Computed values

corundum-type In2O3 in R-3c, (0001) surface, 12.1 Å film | revPBE (remark: doubtful: it includes the strain energy of another functional's geometry) | surface energy 0.99 J/m2
MgMnGe, slab model of the (001) surface, about 13 Å thick, with Cd for the outermost Mg | DFT-LDA | largest spin moment on one atom 1.952 μB
MgCd₂Zn₃O₆ in P3m1, No. 156, In_Cd center (site 2 of 2), 1 in 6 | PW91 (remark: doubtful: it includes the strain energy of another functional's geometry) | substitution energy -0.66 eV
C49 HfSi₂, (100) surface, 7.3 Å film | DFT (PBEsol) | calculated band gap 0.00 eV; vs lab value: bulk HfSi2 (Cmcm): band gap 0 eV (metallic, no gap)
rutile-type PdF2 in P42/mnm | vdW-DF-cx (remark: doubtful: it includes the strain energy of another functional's geometry) | formation energy -1.13 eV/atom; vs lab value: formation enthalpy -495 kJ/mol (at 298 K, by solution calorimetry)
K₃Ta₂NbO₉ in P3̄m1, No. 164, neutral V_O center (next to 2 Ta), 30-atom cell | DFT-LDA | calculated widest gap near the Fermi level 1.908 eV | calculated gap between filled and empty levels 0.000 eV
ZrSi2 in Cmcm, (001) surface, 9.1 Å film | DFT (PBEsol) | work function 4.39 eV; vs lab value: ZrSi2 (Cmcm): work function 3.95 eV
Ni2TlS2 in I4/mmm, (101) surface, 3.6 Å film | DFT (r2SCAN) | mean distance to the nearest neighbour 2.322 Å | distance between the film's outermost nuclei 2.436 Å | shortest distance between two atoms 2.089 Å
ZrRuSi in P6̄2m, No. 189 | DFT (PBE) | lattice constant a 6.702 Å | lattice constant c 3.709 Å | density 7.609 g/cm³ | mean distance to the nearest neighbour 2.587 Å | mean distance from Si to its 9 nearest neighbours 2.651 Å; vs lab value: a = 6.684, c = 3.672 Å (Fe2P type, 298 K)
ilmenite NaSbO₃ in R3̄, No. 148, (112̄0) surface, 5.3 Å film | PET-OMAD-S (machine-learned potential) | surface energy 0.93 J/m2
Li₈PNH₂ in I4̄, No. 82 | vdW-DF2 | bulk modulus 36 GPa
AlYO₃ in P3m1, No. 156, (112̄0) surface, 9.9 Å film | DFT-LDA | electron affinity 2.21 eV
orthorhombic ZnGeN₂, (010) surface, 16.2 Å film | DFT (PBE) | electron affinity 4.44 eV
TiPdSi₂ in Pmn2₁, No. 31 | DFT (PBEsol) | lattice constant a 3.910 Å | lattice constant b 5.725 Å | lattice constant c 5.042 Å | density 6.194 g/cm³ | mean distance to the nearest neighbour 2.529 Å | shortest distance between two atoms 2.508 Å
Sn₄As₃ in R3̄m, No. 166, neutral Snᵢ center, 28-atom cell, Sn-rich | r²SCAN+rVV10 (remark: doubtful: it includes the strain energy of another functional's geometry) | formation energy 2.11 eV
Pd2AgSn2 in P3m1, neutral Pd-on-Ag antisite, 30-atom cell, from the pure elements | SevenNet-l3i5 (machine-learned potential) | formation energy -0.51 eV
Al₂AsP in P4̄m2, No. 115, Ga_Al center, 1 in 16 | revPBE+D3(BJ) (remark: doubtful: it includes the strain energy of another functional's geometry) | substitution energy 0.25 eV
Cs₂LiCl₃ in P2₁/m, No. 11 | DFT-LDA | calculated widest gap near the Fermi level 4.719 eV | calculated gap between filled and empty levels 4.719 eV
Al₂NP in R3̄m, No. 166, C_N center, 14.3% C | DFT (PBE) | density of states within about 0.4 eV of the Fermi level 0.178 states/eV per atom
Sn₂SSe₃ in Pm, No. 6, ultrathin sheet, 1 layer | hybrid DFT (HSE06) | calculated smallest direct gap 1.585 eV
Ti₄InAlC₂ in P6̄m2, No. 187 | RPBE | density of states within about 0.4 eV of the Fermi level 0.386 states/eV per atom
KLuF₄ in R3̄m, No. 166, (112̄0) surface, 7.8 Å film | PET-MAD-S 1.6 (machine-learned potential) | surface energy 0.48 J/m2
Sn₂Ge₃Si₃ in P1, No. 1 | DFT (PBE) | lattice constant a 4.158 Å | lattice constant b 7.178 Å | lattice constant c 7.201 Å
CaMgTe₂ in P3m1, No. 156 | hybrid DFT (HSE06) | calculated smallest direct gap 3.143 eV
Ti₃MoN₂ in Imm2, No. 44, (010) surface, 6.2 Å film | DFT (r2SCAN) | mean distance to the nearest neighbour 2.014 Å | distance between the film's outermost nuclei 4.401 Å | shortest distance between two atoms 1.945 Å
BiSb₃Te₆ in Cm, No. 8, Cl_Te center (site 4 of 6), 1 in 18 | PBE+D3(BJ) | substitution energy -0.40 eV
IrPt in C2/m, (100) surface, 4.5 Å film | DFT (PBE) | density of states within about 0.2 eV of the Fermi level 1.685 states/eV per atom
BiSbSe₂Te in R3m, No. 160 | optB88-vdW | bulk modulus 34 GPa; vs lab value: BiSbSe2Te (alloy, R-3m): bulk modulus 46.5 GPa (high-pressure X-ray diffraction)
SnSTe in P3m1, No. 156, ultrathin sheet, 5 layers | r²SCAN+D3(BJ) | density of states within about 0.2 eV of the Fermi level 0.233 states/eV per atom
Ti₂CrN₃ in P3̄m1, No. 164, (101̄0) surface, 10.3 Å film | DFT (PBEsol) | density of states within about 0.2 eV of the Fermi level 0.430 states/eV per atom | spin polarisation near the Fermi level 12.98 %
Mo₂S₃Se in P2₁/m, No. 11, ultrathin sheet, 1 layer | r²SCAN+rVV10 | formation energy -0.91 eV/atom
ZrTi₃O₈ in P2, No. 3, P_O center (site 3 of 4), 1 in 16 | LDA+U | net spin moment of the cell 1 μB | largest spin moment on one atom 0.462 μB